EAM (force field) run on Fe5CoPt4 (Pmmm) finished: shear modulus (Hill average) = 48.73 GPa, Young's modulus (Hill average) = 134.8 GPa, Poisson's ratio (Hill average) = 0.384, longitudinal speed of sound in a polycrystal = 4.169 km/s, transverse speed of sound in a polycrystal = 1.811 km/s, elastic Debye temperature = 262.4 K
r²SCAN run on triclinic intermetallic YAg9Bi2 (P-1, #2), Ag_Bi×, 36-atom cell finished: density of states within about 0.4 eV of the Fermi level = 0.397 states/eV per atom
SOGGA run on AlInSb2 (Amm2) (remark: doubtful: it includes the strain energy of another functional's geometry) finished: energy of mixing from InSb and AlSb in the Cmcm structure = 37.45 meV/atom
LDA run on monoclinic Rb2ZrCl2I4(001) surface (C2/m, #12), 19.2 Å film finished: electron affinity = 3.89 eV
r²SCAN+D3(BJ)-ATM run on monoclinic In2Ga3P2Sb3(010) surface (Cm, #8), 6.4 Å film finished: ionization energy = 5.09 eV
N12 run on monoclinic LiSbS(010) surface (P21/m, #11), 10.9 Å film (remark: doubtful: the cells may differ in a second way, such as a distortion that only some of them made, so their differences needn't come from the stated change) finished: surface energy = 0.43 J/m²
r²SCAN run on tetragonal lanthanum pyrosilicate (P43212, #96) finished: volume = 13.9 Å³ per atom; vs lab value: La2Si2O7 (P-1): volume 13.17 Å³/atom (diffraction)
HSE06 run on tetragonal GdFe2B2 (gadolinium iron boride) (I4/mmm, #139) finished: density of states within about 0.2 eV of the Fermi level = 0.312 states/eV per atom, spin polarisation near the Fermi level = -28.08 %, largest spin moment on one atom = 7.088 μB